When Ga2CS [P3m1] (+3% biaxial strain in the (0001) plane, other dimensions held) is calculated with HSE06@PBE, the computed band gap is 1.60 eV.

When MgGa5 [P-6m2, hexagonal] is calculated with revTPSS, the computed band gap is 0.00 eV.

We ran revTPSS on Ag3Cu3Sn2 [Pmm2] (-1% biaxial strain in the (001) plane) and found that its computed band gap is 0.00 eV.

When CaSrTi2O6 [Fm-3m] is calculated with PBE, the computed band gap is 1.85 eV.

We ran optB88-vdW on ScSbSe2Te [R3m, rhombohedral] and found that its computed band gap is 0.65 eV.

When TaNbO5 [P2/m, monoclinic] (under biaxial strain of +1.5% in the (001) plane) is calculated with HSE06@PBE, the computed band gap is 3.67 eV.

We ran PBEsol on AsSe [Fm-3m] (on the lattice of AsTe) and found that its computed band gap is 0.00 eV. Experimentally, unstrained AsSe (amorphous) has an optical gap of 2.0 eV (approximate).

We ran LDA on Sn3PbSe2Te2 [I4/mmm] (+3% biaxial strain in the (001) plane) and found that its computed band gap is 0.00 eV.

We ran r2SCAN on HfMo3N4 [P2/m] (+2.25% shear strain between [001] and [010]) and found that its computed band gap is 0.00 eV.

When cubic strontium titanate is calculated with B3LYP, the computed band gap is 3.49 eV. As measured, it has a band gap of 3.2 eV (298 K).

We ran GW (G0W0@PBE) on GaAlAs2 [R3m, rhombohedral] and found that its computed band gap is 1.85 eV.

We ran PBE+D3 on ZnS [P6222] and found that its computed band gap is 1.76 eV. Measurements on ZnS (β, zincblende, F-43m) find a band gap of 3.84 eV.

We ran PBE0@PBE on SnSi3Ge4 [Pmm2, orthorhombic] (+2% biaxial (001) strain at constant perpendicular cell length) (remark: doubtful: the step to a band edge, which was taken from another method's bands, may not hold here) and found that its computed band gap is 1.24 eV.

We ran AM05 on rock-salt germanium selenide (+3% biaxial (001) strain at constant perpendicular cell length) and found that its computed band gap is 0.00 eV. Measurements on unstrained GeSe (Pnma) find a band gap of 1.0 eV (single crystal, optical absorption).

When YSc2Ga3N6 [P3m1, trigonal] is calculated with HSEsol, the computed band gap is 1.73 eV.

We ran GLLB-SC on Sr2GaSbO6 [Fm-3m, cubic] and found that its computed band gap is 3.16 eV. Measurements on Sr2GaSbO6 (B-site ordered tetragonal double perovskite, I4/m) find a band gap of 3.83 eV (powder, 300 K, diffuse reflectance).